Computed values

Within hybrid DFT (HSE06), NaTi3W2Fe2Co3As6 (P3m1) is found to have a theoretical band gap Eg of 0.8 eV. triclinic Cr1 N1 O5 Ti2 V1 (P1, triclinic) was studied in hybrid DFT (HSE06), where its theoretical band gap Eg equals 1.2 eV. orthorhombic Be38 Hf1 Li4 Lu2 Pt9 (Imm2, orthorhombic) was studied in hybrid DFT (HSE06), where its theoretical band gap Eg equals 0.6 eV. Within hybrid DFT (HSE06), cubic arsenic(III) selenide (Ia-3, cubic) is found to have a theoretical band gap Eg of 1.9 eV. As measured, As2Se3 (amorphous) has an optical gap of 1.76 eV (300 K, liquid quenched). Within DD-r2SCANH with spin-orbit coupling, fergusonite yttrium orthotantalate (C2/c, monoclinic) is found to have a theoretical band gap Eg of 6.7 eV. Experimentally, YTaO4 (C2/c) has an optical gap of 5.0 eV (single crystal, absorption edge from Tauc plots of polarized transmittance). orthorhombic As2 S3 Si3 (Imm2, orthorhombic) was studied in DD-r2SCANH with spin-orbit coupling, where its theoretical band gap Eg equals 1.9 eV. hexagonal ordered In₀.₅Ga₀.₅Se₀.₅S₀.₅ (P6₃mc, hexagonal) was studied in HSE06+D3, where its theoretical band gap Eg equals 1.7 eV. Within r2SCANh, monoclinic Cd1 K2 S2 Se1 Sn1 Te1 (Cc, monoclinic) is found to have a theoretical band gap Eg of 1.3 eV. monoclinic holmium oxysulfate (C2/c, monoclinic) was studied in DFT (r2SCAN) (remark: 4f levels left out), where its theoretical band gap Eg equals 6.1 eV. triclinic tantalum trisulphide (P-1, triclinic) was studied in vdW-DF3-opt2, where its theoretical band gap Eg equals 0.0 eV. In the lab, TaS3 (orthorhombic, C2221) shows a band gap of 0.14 eV (Peierls (CDW) gap, low-temperature state below 215 K, resistivity vs temperature). triclinic Ge1 H2 Rb2 (P-1, triclinic) was studied in DFT (r2SCAN), where its theoretical band gap Eg equals 0.0 eV. monoclinic As1 Bi1 O3 (P2₁/m, monoclinic) was studied in hybrid DFT (HSE06), where its theoretical band gap Eg equals 3.1 eV. defect chalcopyrite HgIn2Te4 (I-4) was studied in hybrid DFT (HSE06), where its theoretical band gap Eg equals 1.3 eV. As measured, it has a band gap of 0.86 eV (defect chalcopyrite, 298 K, structure assignment uncertain). InN (Pm-3n) was studied in hybrid DFT (HSE06), where its theoretical band gap Eg equals 0.9 eV. In the lab, InN (phase not stated) shows a band gap of 0.7 eV (298 K, low doping, approximate). Gd2AsO2 (P-1) was studied in hybrid DFT (HSE06), where its theoretical band gap Eg equals 0.3 eV. tetragonal O18 Pb5 Sn1 Ti6 (P4mm, tetragonal) was studied in hybrid DFT (HSE06), where its theoretical band gap Eg equals 2.3 eV.